ZnGa₂GeN₄ (No. 31) by HSE06 hybrid DFT => theoretical Eg 3.3 eV [experiment: ZnGa2GeN4 (alloy, P63mc): band gap 3.02 eV]
Y₅Te₇ (No. 12) by r2SCAN+rVV10 => particle elongation (Gibbs–Wulff construction) 1, degree of flatness of the equilibrium particle shape 1.13, surface area fraction of the dominant form on the equilibrium crystal shape 44 %, weighted surface energy γ̄ (Wulff shape) 0.577 J/m^2, E_form (5 nm NP) -1.494 eV/atom, Wulff crystal sphericity 0.89
HfZr₇Mo₈O₃₂ (No. 121) by r2SCAN+U => ΔEf -2.9 eV/atom
CuMg₂Nb₂O₈ (No. 15), (100) face by r2SCAN meta-GGA => ionization potential 6.6 eV
Ca₅Pb₂GaBr₁₆ (No. 8) by HSEsol => largest local moment 0.32 μ_B, μ0M 0.00 T, energy by which FM order is favored over the best competing order -39 meV per magnetic atom
Cu₂PdTe₆ (No. 14) by r2SCAN+rVV10 => bulk elastic modulus 27 GPa
Na₂BaSi₄ (No. 46) by r2SCAN+rVV10 => shear modulus 18 GPa, Young's modulus E 44 GPa
Nd₆₃Sc (No. 225) by r2SCAN meta-GGA (remark: 4f moments left out) => net magnetic moment μ 0.0 μ_B/atom
Bi2Ga4O9 (Pbam), start: r²SCAN by G0W0 from r2SCAN => smallest vertical quasi-particle gap at the G₀W₀ level with an r²SCAN reference 4.83 eV, difference between the direct and fundamental band gaps (G0W0 from r2SCAN) 0.02 eV [experiment: band gap 2.75 eV (powder)]
Zr₅Ga₂C₃ (No. 166), (011̄2) face by r2SCAN+rVV10 => E_vac − EF 3.4 eV
Sr₂Ta₂O₇ (strontium pyrotantalate) (No. 63), (010) face by r2SCAN meta-GGA => γ_surf 0.6 J/m^2
scheelite strontium tungsten oxide (No. 88), (114) face by r2SCAN+rVV10 => γ_surf 0.8 J/m^2
MgNiGe (No. 62) by OFR2 => net magnetic moment μ 0.0 μ_B/atom
K₆BeO₄ (No. 186), (0001) face by r2SCAN+rVV10 (remark: perhaps lowered by a distortion) => γ_surf 0.3 J/m^2
Ag₂CdSnSe₂S₂ (No. 5), Ga dopant on a Sn site by a hydrogen-like model (on r2SCAN+rVV10's band mass) (remark: a hydrogen-like estimate) => acceptor level above the VBM 0.07 eV, deepest defect transition level, from the nearer of the VBM and CBM 0.07 eV
Fe₃CrV₄O₁₆ (No. 5), (110) face by r2SCAN+U => adsorption energy E_ads of H₂O on a surface metal or metalloid cation -1.03 eV, adsorption energy E_ads of CO on a surface metal or metalloid cation -0.67 eV, ΔΔE_ads(CO − H₂O) at a metal/metalloid ion site 0.36 eV
scheelite-type barium molybdate(VI) (No. 88) by r2SCAN meta-GGA => EST (electron) 0.88 eV, electron polaron level below the CBM 1.95 eV
corundum-type diindium trisulfide, (0001) face, atoms: as cut, against: CdTe by HSE06, as a correction to r2SCAN+rVV10 => HSE06 ionization potential 5.08 eV, EA (HSE06) 3.60 eV
Rb₆PdGe₂ (No. 166), (011̄5) face by r2SCAN meta-GGA => γ_surf 0.2 J/m^2
Rb₂TcBr₄Cl₂ (No. 139) by r2SCAN+rVV10 => net magnetic moment μ 0.0 μ_B/atom
SrRh2O4 (Pmmn), (011) surface by r2SCAN meta-GGA => γ_surf 1.5 J/m^2
L12 triiron aluminide, (111) face by r2SCAN meta-GGA => E_vac − EF 4.8 eV
Gd4N2S3 (C2/m) by r2SCAN meta-GGA => theoretical density 6.34 g/cc, formation energy with respect to competing phases -30 meV atom⁻¹, E_coh 6.00 eV/atom
Mg₂ZnO₃ (No. 164) by r2SCAN meta-GGA => electronic part of the relative permittivity at the r²SCAN level 3.45
Zn₂AlO₂N (No. 29) by r2SCAN meta-GGA => ΔEf -1.7 eV/atom
LaLuO₂ (No. 166) by r2SCAN meta-GGA => net magnetic moment μ 0.0 μ_B/atom
Pb₇Ti₁₂SnO₃₂ (No. 8) by HSE06+D3 => volume 13 A^3/atom
SrCu₃Al₅ (No. 63) by r2SCAN meta-GGA => rms Fermi velocity 6.53 10⁵ m/s, ωp,a 5.34 eV, ħω_p,b 3.97 eV, plasma frequency along the c axis 3.60 eV
TaFeSi2 (Immm), (110) surface by r2SCAN meta-GGA => E_vac − EF 4.6 eV
Pd₅B (No. 12) by r2SCAN meta-GGA => bulk elastic modulus 173 GPa
YAsTe (No. 62) by r2SCAN+rVV10 => theoretical density 6.42 g/cc, formation energy with respect to competing phases -47 meV atom⁻¹, E_coh 4.69 eV/atom
CdZn₃Se₄ (No. 215) by HSE06 hybrid DFT => theoretical smallest direct band-gap energy Eg,dir 2.10 eV, theoretical E_gap with SO coupling 1.96 eV [experiment: CdZn3Se4 (alloy, F-43m): band gap 2.46 eV (film, 15 K, photoluminescence)]